Calculated properties

At the rVV10 level, Al2NP (space group P-6m2) shows a volume of 17.6 A^3/atom.
At the optB88-vdW level, Ge2BiSbSe5 (space group R3m) shows a volume of 27.8 A^3/atom.
At the PET-MAD-S 1.6 (machine-learned potential) level, Hf$_4$S$_5$TeSe$_2$ (space group #8) shows a volume of 24.7 A^3/atom.
According to CHGNet 0.3.0+D3(BJ) (machine-learned potential), ZrHfSiO$_6$ (space group #3) (+1.5% uniaxial strain along [010]) has a volume of 20.8 A^3/atom.
At the DFT-LDA level, PdNiGe$_2$ (space group #11) (-2.25% uniaxial strain along [010]) shows a volume of 14.2 A^3/atom.
At the MACE-MPA-0 (machine-learned potential) level, NaLaRu2O6 (space group P4/mmm) shows a volume of 12.5 A^3/atom.
At the PET-MAD-S 1.6 (machine-learned potential) level, PdAuSn8 (space group C222) (-1.6% biaxial strain in the (010) plane) shows a volume of 24.5 A^3/atom.
At the PET-OMat-S+D3(BJ) (machine-learned potential) level, SnSSe (space group #186) shows a volume of 24.2 A^3/atom.
According to BLYP, HgMgS$_2$ (space group #156) (-2% uniaxial strain along [0001]) has a volume of 26.5 A^3/atom.
At the MACE-MPA-0 (machine-learned potential) level, PZT 50/50 (Pb$_2$ZrTiO$_6$) (space group #123) shows a volume of 13.7 A^3/atom.
According to rigid-ion Morse (force field), Cu$_2$ZnSnO$_4$ (space group #164) (at 2 GPa) has a volume of 13.0 A^3/atom.
Experimentally, unstrained NbN (Fm-3m) has a volume of 10.50 Å³/atom (diffraction). According to GGA-PBE, NbN (space group I41md) (+1% biaxial strain in the (100) plane) has a volume of 11.1 A^3/atom.